DFT results

Task: estimate the GGA-PBEsol result for Cd2ZnMg3Te6 (#157).
Answer: volume 33 Å³ per atom

Task: estimate the GGA-PBE result for Zn3MgO4 (#121).
Answer: lattice constant a 4.621 Å and lattice constant c 9.240 Å

Task: estimate the HSE06@PBE result for a 2D form of MgSn3O4 (remark: doubtful).
Answer: ionization potential 5.4 eV

As measured, ZnS (phase not stated) has an electron affinity of 4 eV.
Task: estimate the GGA-PBE result for the (11-20) surface of 4H-ZnS (P63mc) (3.8 Å film).
Answer: electron affinity 3.2 eV

Experimentally, bulk PtTe (R-3m) has a band gap of 0 eV (a metal, no gap).
Q: What does PW91 give for the (10-11) surface of PtTe (#166) (t_film = 10.1 Å)?
A: The calculated band gap is 0.0 eV.

Q: What does r²SCAN give for α-cristobalite-like carbon dioxide (remark: doubtful: it includes the strain energy of another functional's geometry)?
A: The energy of formation is -0.9 eV per atom.

Task: estimate the DFT-LDA result for P incorporated on the S sublattice (P_S) (site 1 of 7) in Mo2W2S7Te (#156) (1-in-21 replacement) (remark: doubtful: it includes the strain energy of another functional's geometry).
Answer: substitution energy 1.7 eV

Task: estimate the DFT-LDA result for a 2D form of AlAuSe2 (#31) (1-layer-thick film) (remark: doubtful).
Answer: ionization potential 5.5 eV

Q: What does HSE03 give for a neutral N-on-Al antisite in a sheet of AlN (32-atom cell) (remark: doubtful: differences from other cells or methods may come from unequal k-meshes, smearings or other settings)?
A: The ionization potential is 2.9 eV.

Measurements on Bi2Te3 (R-3m) find an ionisation energy of 5.3 eV (photoemission threshold).
Q: What does GGA-PBE give for a sheet of Bi2Te3 (R-3m) (1 layer)?
A: The ionization potential is 5.3 eV.

Q: What does PET-MAD-S 1.6 (machine-learned potential) give for TiHfSiGe (#6)?
A: The energy of formation is -0.7 eV per atom.

Experiment gives Cd0.5Zn0.5S0.5Se0.5 (wurtzite, P63mc) a band gap of 2.43 eV (film, 300 K, optical transmission).
Task: estimate the optB86b-vdW result for the (11-20) surface of ZnCdSSe (#160) (t_film = 12.0 Å).
Answer: calculated band gap 1.4 eV

Task: estimate the DFT-LDA result for a 2D form of NiMnCl2Br2 (#12) (1-layer-thick film) (remark: doubtful: the gap is so narrow that the bands may be crossed or inverted).
Answer: calculated band gap 0.1 eV

Task: estimate the GGA-PBE result for Sn incorporated on the Bi sublattice (Sn_Bi) in RuBiO3 (#161) (1-in-6 replacement) (remark: doubtful).
Answer: density of states within about 0.4 eV of the Fermi level 0.585 states/eV per atom

In experiments on MgO (Fm-3m), the ionisation energy is 6.7 eV (MIES).
Task: estimate the GGA-PBE result for the (110) surface of periclase (magnesium monoxide) (t_film = 9.0 Å).
Answer: ionization potential 4.7 eV

Q: What does PBE+D3(BJ) give for Cu incorporated on the Mg sublattice (Cu_Mg) in H4MgZnO4 (#12) (1-in-4 replacement)?
A: The net spin moment of the cell is 1 μB and the largest spin moment on one atom is 0.643 μB.

Task: estimate the optB88-vdW+U result for praseodymium oxyselenide (Pr2O2Se) (#164).
Answer: net moment 0.8 μB per atom

Task: estimate the r²SCAN result for Mn incorporated on the Co sublattice (Mn_Co) in Al3Co (#123) (1-in-8 replacement).
Answer: density of states within about 0.4 eV of the Fermi level 0.432 states/eV per atom, spin polarisation near the Fermi level -4.50 %, net spin moment of the cell 2.189 μB and largest spin moment on one atom 2.845 μB

Q: What does GGA-PBEsol give for Ge3C (#156)?
A: The density of states within about 0.4 eV of the Fermi level is 0.152 states/eV per atom.

Task: estimate the GGA-PBE result for the (11-20) surface of NbCrC2 (#187) (t_film = 8.7 Å) (remark: doubtful).
Answer: surface energy 2.6 J/m²

Q: What does WC give for CoPtNi (P4/nmm)?
A: The density of states within about 0.4 eV of the Fermi level is 1.240 states/eV per atom, the spin polarisation near the Fermi level is -53.15 % and the largest spin moment on one atom is 1.738 μB.

In experiments on Sc2O3 (C-type (bcc), Ia-3), the formation enthalpy is -1909 kJ/mol (298.15 K).
Task: estimate the SevenNet-l3i5 (machine-learned potential) result for scandium sesquioxide (Sc2O3) (#167).
Answer: energy of formation -3.5 eV per atom

Task: estimate the GGA-PBEsol result for Au incorporated on the Mg sublattice (Au_Mg) in Cu2Mg (#166) (-1.5% biaxial strain in the (111) plane, 1/8 doping).
Answer: substitution energy -0.2 eV

Task: estimate the DFT-LDA result for a neutral N vacancy in MoN (P63/mmc) (32-atom cell).
Answer: density of states within about 0.4 eV of the Fermi level 0.418 states/eV per atom

Q: What does GGA-PBE give for a neutral Ti-on-W antisite in W2TiVO8 (Immm) (36-atom cell) (remark: not the ground state)?
A: The mean outward shift of the defect site's first shell of neighbours is 0.009 Å and the largest shift of a host atom is 0.137 Å.

Q: What does SCAN give for a thin film exposing the (001) face of titanium(IV) oxide (TiO2) (~14 Å thick, outermost O replaced by Se)?
A: The calculated smallest direct gap is 2.170 eV.

Task: estimate the GGA-PBEsol result for the neutral Se vacancy (V_Se) in Ca4Te3Se (#221) (supercell size: 32 atoms) (remark: doubtful: the moment doesn't fit the electron count, so bands are partly filled on this k-mesh).
Answer: net spin moment of the cell 1.333 μB and largest spin moment on one atom 0.024 μB

Task: estimate the r²SCAN+D4 result for the neutral S vacancy (V_S) in dialuminum trisulfide (Al2S3) (#167) (40-atom host supercell, S-rich regime).
Answer: defect formation energy 4.4 eV

Q: What does DFT-LDA give for the (001) surface of argutite (germanium(IV) oxide) (t_film = 4.3 Å)?
A: The electron affinity is 6.3 eV.

Q: What does GGA-PBE give for WMoC2 (Imm2)?
A: The volume is 10 Å³ per atom.

Q: What does r²SCAN give for Al substituting for Sn in SnSi2O6 (C2) (1 in 4)?
A: The net spin moment of the cell is 1 μB and the largest spin moment on one atom is 0.160 μB.

Q: What does GGA-PBE give for Pb5S4Se (#71) (remark: doubtful)?
A: The hole mass (harmonic mean over directions) is 0.144 m_e.